Within MS0, Ta2RuAl (Immm) is found to have a density of states within about 0.2 eV of the Fermi level of 0.623 states/eV per atom and a mean Fermi velocity of 4.151 10⁵ m/s.
Within HSE06, Zr2SSe2Te (P3m1) (using the Ge2SSe2Te cell parameters) is found to have a density of states within about 0.2 eV of the Fermi level of 0.207 states/eV per atom.
ZrAl2Ga (I4/mmm) was studied in PBEsol, where its elastic constant C13 equals 45.47 GPa, its elastic constant C33 equals 212.7 GPa, its elastic constant C44 equals 88.18 GPa, its Poisson's ratio (Hill average) equals 0.197, its longitudinal speed of sound in a polycrystal equals 6.545 km/s and its transverse speed of sound in a polycrystal equals 4.020 km/s.
Sn5PbO8 (P-1) was studied in r²SCAN, where its mean electronic relative permittivity equals 6.348 and its long-wavelength refractive index (mean over directions) equals 2.520.
GaB2P3 (P3m1) was studied in GW (G₀W₀@r2SCAN), where its calculated smallest direct gap equals 2.131 eV.
L10 PdCu was studied in RPA@r2SCAN, where its formation energy equals -0.2 eV per atom. Experimentally, PdCu (Pm-3m) has a formation enthalpy of -25.3 kJ/mol, or -0.131 eV/atom.
ScCoFeGe2 (F222) was studied in PBEsol, where its volume equals 14 Å³ per atom.
Within LAK, MnTiF6 (manganese hexafluorotitanate) (Fm-3m) (-1% uniaxial strain parallel to [111]) is found to have a largest spin moment on one atom of 4.613 μB.
Mg3TiRh4 (R-3m) was studied in PBEsol, where its bulk modulus equals 150 GPa.
Within MS0, MgInAlO4 (R3m) (+3% uniaxial strain along [0001]) is found to have a volume of 11 Å³ per atom.
Within SCAN+rVV10, MgSe (magnesium selenide) (R3m) (+1% uniaxial strain parallel to [1-100]) is found to have a volume of 26 Å³ per atom.
Within r²SCAN, Ba2MgF6 (P-3m1) is found to have a hole mass (harmonic mean over directions) of 1.756 m_e.
Cu2InAlSe4 (I-4) (under biaxial strain of -0.75% in the (001) plane) was studied in PBEsol, where its calculated band gap equals 0.3 eV.
YNaSTe (Cmmm) was studied in r2SCAN+D3(BJ), where its static dielectric constant equals 17.
In2GaAsSb2 (Imm2) was studied in PBEsol, where its lowest optical phonon at the zone centre (negative if imaginary) equals 38.66 cm⁻¹, its mean lattice thermal conductivity at 300 K equals 8.603 W/(m K) and its mean lattice thermal conductivity at 300 K with a single isotope of each element equals 8.643 W/(m K).
Within HSE06, Ta3W2Mo (P4/mmm) is found to have a formation energy of -0.1 eV per atom.
Within HSE06, BaSrMg (F-43m) is found to have a formation energy of 0.1 eV per atom.
Within evGW0@r2SCAN, MgS (magnesium sulfide) (P4_2/mnm) is found to have a calculated band gap of 5.5 eV.
Se5S3 (P1) (at 2 GPa) was studied in PET-OMAD-S+D3(BJ) (machine-learned potential) (remark: without LO-TO splitting), where its highest zone-center phonon equals 393 cm⁻¹.
Within SevenNet-l3i5 (machine-learned potential), rock-salt InN (Fm-3m) (+3% uniaxial strain along [110]) (remark: without LO-TO splitting) is found to have a highest zone-center phonon of 313 cm⁻¹. Measurements on InN (F-43m) find a highest zone-centre phonon of 457 cm⁻¹ (film, Raman scattering).
La4Au3Ge (Pmm2) was studied in HISS, where its density of states within about 0.4 eV of the Fermi level equals 0.695 states/eV per atom.
Within MACE-MPA-0 (machine-learned potential), B2 CoGa (Pm-3m) (+2% biaxial strain in the (111) plane) (remark: without LO-TO splitting) is found to have a highest zone-center phonon of 218 cm⁻¹.
Within HSE06, Ti2MoAlN2 (Imm2) (at 16 gigapascals) is found to have a density of states within about 0.2 eV of the Fermi level of 0.448 states/eV per atom.
Mg2Ge2PBi3 (C2) (strained +2.25% in shear between [001] and [010]) was studied in r²SCAN (remark: doubtful: the gap is so narrow that the bands may be crossed or inverted), where its calculated smallest direct gap equals 0.089 eV.